Simulation summary

When TlAcTe<sub>2</sub> (space group No. 225) is calculated with optB88-vdW, the net magnetic moment μ is 0.00 μB/atom.

When Cu2O (Pn-3m) is measured, the formation enthalpy is -168.6 kJ/mol (cubic) and the cohesive energy is 3.8 eV per atom (heat of atomization of crystalline solid). When dicopper oxide (space group No. 224) is calculated with the RPA on formation and cohesion (on PBEsol's orbitals), the RPA-calculated E<sub>form</sub> is -0.51 eV per atom and the RPA atomization energy per atom is 3.46 eV per atom.

We ran DD-RSH-CAM with spin-orbit coupling on BiSiS3 (space group R-3) and found that its calculated band gap is 1.40 eV.

When Mn<sub>6</sub>B<sub>2</sub>H (space group No. 140) is calculated with r2SCAN meta-GGA, the maximum local magnetic moment is 2.84 μB, the saturation magnetisation μ_0M_s is 0.00 T and the unsigned degree of spin polarisation at E<sub>F</sub> is 0.0 %.

When vacancy-ordered double perovskite cesium hexachlorotellurate is calculated with r2SCAN meta-GGA, the optical dielectric constant calculated with r2SCAN is 3.30.

We ran r2SCAN+U fit to orders, mean field on cobalt difluoride (space group No. 164) (transition: Curie) and found that its T<sub>C</sub>^MFA (total-energy mapping) is 65 K.

We ran HSE06 hybrid DFT on CsGaBr3 (space group Fm-3m) and found that its calculated band gap is 1.09 eV.

We ran HSE06 hybrid DFT on NaAlS<sub>2</sub> (space group No. 166) and found that its calculated band gap is 3.56 eV.

We ran r2SCAN meta-GGA on CsKTlGa<sub>2</sub> (space group No. 139) and found that its ΔH<sub>f</sub> is -0.19 eV per atom.

We ran GGA-PBE on Ba<sub>2</sub>Ca<sub>3</sub>Y<sub>4</sub>O<sub>11</sub> (space group No. 12) and found that its net magnetic moment μ is 0.00 μB/atom.

As measured, Cs2S2O6 (P63mc) has a volume of 20.19 Å³/atom (diffraction). When cesium dithionate (space group No. 186) is calculated with r2SCAN+rVV10, the volume is 19.2 A^3/atom.

We ran r2SCAN meta-GGA on BaLaNbVO6 (space group C2/m) and found that its FM stabilisation energy against the most favourable competing order is -91 meV per magnetic atom.

When LiMn<sub>2</sub>CrO<sub>6</sub> (space group No. 146) is calculated with GGA-PBE, the calculated minimum direct energy gap is 0.93 eV.

When MgFeSiO<sub>4</sub> (space group No. 44) is calculated with GGA-PBEsol, the volume is 9.6 A^3/atom.

We ran r2SCAN+rVV10 on InSnBr3 (space group R3c) and found that its calculated band gap is 2.77 eV.

We ran GGA-PBE on CoCu<sub>2</sub>Be<sub>2</sub> (space group No. 139) and found that its volume is 9.8 A^3/atom.